Calculated properties

When La2BeB7 in P4bm is calculated with DFT-r2SCAN, the volume is 11.8 Å^3/atom.

When Ag3Mg2AsO6 in P3112 is calculated with DFT-r2SCAN, the volume is 12.0 Å^3/atom.

We ran r2SCAN+U+rVV10 on CuSiO3 (copper metasilicate) in Pmma and found that its calculated band gap is 2.11 eV. As measured, CuSiO3 (dehydrated dioptase, R-3) has a band gap of 3.52 eV (powder, 300 K, UV-VIS reflectance).

We ran r2SCAN with independent particles and HSE06's gap, where absorption reaches 1 per μm on BaSrZrNbO6 in R-3 (gap: HSE06, wavelength: 589, thickness: 500) (remark: by direct transitions alone, 0.29 eV above the indirect gap) and found that its threshold energy hν for an absorption coefficient of 1 per micron is 2.32 eV.

When NaMg2AlO4 in Pmn21 is calculated with DFT-HSE06, the net spin moment is 0.00 μB/atom.

When the neutral oxygen vacancy (VO) in Y2Mn3Te3O18 in R-3c (O-rich regime) is calculated with r2SCAN+rVV10, the formation energy E_f is 2.58 eV.

When In3N in Imm2 is calculated with DFT (LDA), the density ρ is 7.41 g/cm³, the energy above the convex hull of competing phases is 194 meV per atom and the N(EF) is 0.33 per eV per atom.

When a BaSrCeO4(001) slab in Pnma is calculated with DFT-r2SCAN, the IP is 4.58 eV.

When Co2Ti3O8 in R-3m is calculated with r2SCAN+U, the volume is 11.3 Å^3/atom.

We ran r2SCAN+rVV10 on SbAsO3 in P21/c and found that its bulk modulus K is 19 GPa.

When cubic zirconium tungstate in P213 is calculated with G0W0 with spin-orbit coupling, the calculated band gap is 5.98 eV. Measurements on it find an optical gap of 4.0 eV (at an unstated temperature).

We ran DFT-r2SCAN on SrNb2O3 in I4/mmm and found that its net spin moment is 0.00 μB/atom.

When TiRu2OsAl2 in P-3m1 is calculated with DFT-r2SCAN, the volume is 13.8 Å^3/atom.

We ran r2SCAN+rVV10 on the neutral tellurium vacancy (VTe) in LiBiTe2 in R-3m (Te-rich regime) and found that its formation energy E_f is 1.94 eV.

When Mg7SnTe8 in F-43m is calculated with DFT-r2SCAN, the density ρ is 3.86 g/cm³, the energy above the convex hull of competing phases is 63 meV per atom and the cohesive energy of the solid is 2.99 eV per atom.

We ran DFT-r2SCAN on an interstitial hydrogen atom (H(i)) in Ti16Os16Ir16Ga15Ge in Fmm2 and found that its binding energy of a single interstitial H atom is -0.87 eV, its excess volume of the cell with one added H atom over the pristine cell is 4.3 Å³ and its change in total magnetization of the cell upon insertion of one H atom is 0.00 μ_B.